Computed values

r²SCAN predicts that Pd4Ni4Pt (I4/mmm) has an a of 8.073 Å, a c-axis length of 3.654 Å, a density ρ of 11.93 g/cm³ and an average nearest-neighbor distance of 2.610 Å.

HSE06 gives Sb3S2 (I4/mmm) (remark: doubtful: it includes the strain energy of another functional's geometry) a formation enthalpy of 0.3 eV per atom.

r²SCAN predicts that Y2Sc2BiTe3 (Cmmm) has an electronic density of states near the Fermi level (within about 0.2 eV) of 0.599 states/eV per atom.

SCAN+rVV10 gives C3H3IN2O3 (P21/m) (remark: doubtful) a directional harmonic mean hole mass ⟨1/mh*⟩⁻¹ of 1.985 m₀.

GW (G₀W₀@PBE) gives BiSbS4 (P1) (P1 order with 60% unlike pairs) a calculated band-gap energy of 1.5 eV.

rVV10 gives C6H18Cr2N12 (R-3) an atomic volume of 10 Å^3/atom.

MACE-MPA-0 (machine-learned potential) gives Gd2Rh3Al (R-3m) a bulk modulus B of 127 GPa.

PBEsol gives CrWN2 (Cm) an electronic density of states near the Fermi level (within about 0.4 eV) of 0.460 states/eV per atom and a max. atomic spin moment ms of 2.054 μB.

PBEsol predicts that MgLu3Rh3Cu2 (Amm2) (-0.8% biaxial strain in the (001) plane) has an electronic density of states near the Fermi level (within about 0.2 eV) of 0.415 states/eV per atom, a strain-induced change in total energy of 1.131 meV atom⁻¹ and an average in-plane normal stress (+ tensile, − compressive) of -1.277 GPa.

PET-OMat-S (machine-learned potential) gives RuCu3Al5 (I-4m2) a bulk modulus B of 109 GPa.

r2SCAN+rVV10 gives W3Pt2Ni (P4/mmm) an electronic density of states near the Fermi level (within about 0.2 eV) of 0.653 states/eV per atom.

PET-OMat-S (machine-learned potential) gives SrCa4Ag5 (P4/mmm) an atomic volume of 27 Å^3/atom.

MS1 gives AgHg2InSe2S2 (P1) (remark: doubtful: it includes the strain energy of another functional's geometry) an energy per atom referenced to the Fmm2 atomic arrangement of -0.322 meV atom⁻¹.

HSE06 predicts that BaLa2Ir (R-3m) has an electronic density of states near the Fermi level (within about 0.2 eV) of 0.770 states/eV per atom.

TM gives Sc4RuCo (I422) (at 4 GPa) a calculated band-gap energy of 0.0 eV.

r2SCAN+rVV10 gives Sn4TeS7 (R3m) (on the lattice of Mo4TeS7) a calculated band-gap energy of 0.0 eV.

WC predicts that MgCdBe2S4 (P3m1) has an atomic volume of 19 Å^3/atom.

PET-OMat-S (machine-learned potential) predicts that Ca3MgFe2O9 (P-3m1) (remark: without LO-TO splitting) has a highest phonon wavenumber at q = 0 (without LO–TO splitting) of 663 cm^-1.

WC gives MgLa3Mn (Pm-3m) an electronic density of states near the Fermi level (within about 0.2 eV) of 1.227 states/eV per atom.

r²SCAN predicts that ZnPtSn (F-43m) has an atomic volume of 20 Å^3/atom.

r2SCAN+rVV10 gives Mg2Ge5ZnO8 (P4mm) an a of 3.733 Å, a density ρ of 4.615 g/cm³, an average nearest-neighbor distance of 2.023 Å, a shortest O–neighbor distance in the first coordination shell of 1.900 Å and a largest O–ligand distance in the first coordination shell of 2.123 Å.

r²SCAN gives KInBr3 (R-3) a formation enthalpy of -1.5 eV per atom.

HSE06+D3 gives C7H5P (Pc) (at 1 GPa) an a of 3.815 Å, a cell length b of 5.629 Å, a c-axis length of 13.66 Å, a density ρ of 1.364 g/cm³, an average nearest-neighbor distance of 1.163 Å and a shortest C–neighbor distance in the first coordination shell of 1.067 Å.

PET-OMAD-S (machine-learned potential) predicts that Ta2W3Pb (Cmmm) has an atomic volume of 17 Å^3/atom.

r²SCAN gives CaMgSb (I4/mmm) (-1% uniaxial strain along [001]) a strain averaged over the two transverse directions of 0.139 %.

SevenNet-0 (machine-learned potential) predicts that NiZn2Cu4 (R3m) has a formation enthalpy of 0.0 eV per atom.

PET-OMat-S (machine-learned potential) gives ScPdAs2 (P4/nmm) an isotropic shear modulus μ (Hill approximation) of 33.53 GPa, an E_Hill of 89.84 GPa, an elastic constant C11 of 131.2 GPa, an elastic constant C12 of 80.44 GPa, an elastic constant C13 of 74.26 GPa and an elastic constant C33 of 121.8 GPa.

HSE06 predicts that Cd2Sn2SiO8 (C2/m) has a calculated Eg^dir of 2.637 eV.

MACE-MPA-0 (machine-learned potential) predicts that barium magnesium tetrafluoride (BaMgF4) (Cmcm) (+2% uniaxial strain along [010]) has an atomic volume of 16 Å^3/atom. Experiment gives unstrained BaMgF4 (Cmc21) a volume of 14.50 Å³/atom (200 K, diffraction).

r²SCAN gives CdCr2VO6 (R3) (R3 order with 12% unlike pairs) a net spin moment of 0.7 μB per atom.

PBEsol+SOC predicts that Mn2Ti3AlS8 (R-3m) has a calculated band-gap energy of 0.0 eV.

r²SCAN gives BaCuZnAl (R3m) an atomic volume of 24 Å^3/atom.